Simulation summary

1. olivine Cd₂GeO₄: rVV10 volume 14.3 Å³ per atom [measured: volume 13.54 Å³/atom (diffraction)]
2. anatase TiO₂: RPBE volume 11.9 Å³ per atom [measured: volume 11.36 Å³/atom (diffraction)]
3. monoclinic TlGaSe₂: HSE volume 29.4 Å³ per atom [measured: volume 28.00 Å³/atom (diffraction)]
4. YAu2 (space group I4/mmm): r²SCAN0 volume 20.7 Å³ per atom
5. YB₄ (yttrium boride) (space group P4/mbm): r²SCAN volume 10.1 Å³ per atom [measured: volume 10.16 Å³/atom (diffraction)]
6. Heusler Co₂TiSn (space group Fm3̄m): PET-OMATPES (a learned potential that was trained on r²SCAN), at its own relaxed structure and not DFT's volume 13.9 Å³ per atom [measured: volume 13.96 Å³/atom (diffraction)]
7. cubic Si₃N₄: MS2 volume 8.2 Å³ per atom [measured: Si3N4 (P63/m): volume 10.39 Å³/atom (150 K, diffraction)]
8. rutile ZnF₂ (space group P4₂/mnm): r²SCAN+rVV10 volume 11.4 Å³ per atom [measured: volume 11.56 Å³/atom (diffraction)]